- half-Heusler HfNiSn: MS2 a-axis lattice constant 6.037 Å [measured: a = 6.08 Å (half-Heusler, synchrotron powder XRD)]
- chalcostibite CuSbS2: revTPSS a-axis lattice constant 6.024 Å, b-axis lattice constant 3.799 Å, cell parameter along the c axis 14.237 Å [measured: a = 6.018, b = 3.796, c = 14.495 Å (diffraction, on the paper's own axes)]
- delafossite CuFeO2 (R-3m, No. 166): PBE0 a-axis lattice constant 3.038 Å, cell parameter along the c axis 17.170 Å [measured: a = 3.04, c = 17.12 Å (F5_1 type)]
- Rb3Sb2Br9 (P-3m1): revTPSS a-axis lattice constant 7.974 Å, cell parameter along the c axis 9.754 Å [measured: a = 7.939, c = 9.718 Å (diffraction)]
- SbSBr (Pnma, No. 62): revTPSS a-axis lattice constant 8.280 Å, b-axis lattice constant 3.940 Å, cell parameter along the c axis 10.196 Å [measured: a = 8.178, b = 3.934, c = 9.7 Å (diffraction, on the paper's own axes)]